crystal  symmetry  system  theory  result  expt.
TiW2C3  P63/mmc  -  r2SCAN  net magnetic moment 0.00 μB per atom  -
Cr3O5  Cmcm  -  r2SCAN  largest atomic moment 2.20 μB; magnetisation 1.09 T; size of the spin polarisation at Fermi level 100 %; lead of parallel spins over the best other order 12 meV per magnetic atom  -
ErCo3Si2 (0 1 1) surface  Imma  without spin polarization  r2SCAN  work function 3.13 eV  -
K2Cu3AlTe4  C222  -  r2SCAN  volume 26.8 Å³ per atom  -
Li2MgB4C4  C2/c  -  HSE06  calculated least direct gap 1.96 eV  -
CdInAsTe  Pmn21  -  a fit to the RPA's screening (on r2SCAN's bands)  inverse range of the screening 1.13 Å⁻¹  -
TaMo2C3  P63/mmc  -  PBEsol  shear modulus 237 GPa; Young's modulus 582 GPa  -
Ba2Pd3Ge  R-3m  -  r2SCAN  calculated band gap 0.00 eV  -
BiRhO3  Cmcm  gap: HSE06, wavelength: 589, thickness: 500  r2SCAN with independent particles and HSE06's gap, at long wavelengths  long-wave refractive index by independent particles 2.88; long-wave birefringence by independent particles 0.198  -
CuMg(OH)4  P21/c  (001) surface  r2SCAN+U+rVV10  ionization potential 4.47 eV  -
ordered Mg0.5Cd0.5Te  R3m  -  HSE06+D3  calculated least direct gap 2.34 eV; calculated band gap with spin-orbit coupling 2.05 eV; density 4.95 g/cm³; energy above competing phases 37 meV/atom  -
Mg2In2SeS4  P-3m1  -  HSE06  calculated band gap 1.34 eV  -
Ba3ScSb3  Cmce  -  DD-r2SCANH with spin-orbit coupling  calculated band gap 1.47 eV  -
CaY4AgSiBi  Fmmm  -  PBEsol  shear modulus 34 GPa; Young's modulus 87 GPa  -
ordered Hg0.5Zn0.5Se0.5S0.5 (11-20) surface  R3m  -  r2SCAN+rVV10  surface energy 0.44 J/m²  -
Cr7C5  C2/m  -  r2SCAN  density 6.39 g/cm³; energy above competing phases 40 meV/atom; cohesive energy 5.17 eV/atom; states at Fermi level 0.40 per eV per atom  -
LiAl3SiB2O10  P21  -  r2SCAN  bulk modulus 228 GPa  -
Bi3InO6  Ia-3  -  r2SCAN  net magnetic moment 0.00 μB per atom  -
Li2ZnMo2O8  R3  -  r2SCAN  energy above competing phases 39 meV/atom  -
Cu2AuV3O12  C2/c  -  r2SCAN+U  volume 15.0 Å³ per atom  -
Mg3In2Cl8  P63mc  -  r2SCAN+rVV10  net magnetic moment 0.00 μB per atom  -
ordered Ba0.25Sr0.75TiO3  I4mm  -  HSE06  calculated band gap 3.39 eV  Ba0.25Sr0.75TiO3 (alloy, Pm-3m): band gap = 3.4 eV (film, UV-vis spectrophotometry)
K2PdSi5S12  P4/mbm  -  r2SCAN  formation energy -0.92 eV per atom  -
Pt3Ag2Au4 (3 1 -2) surface  Cm  -  r2SCAN  surface energy 1.21 J/m²  -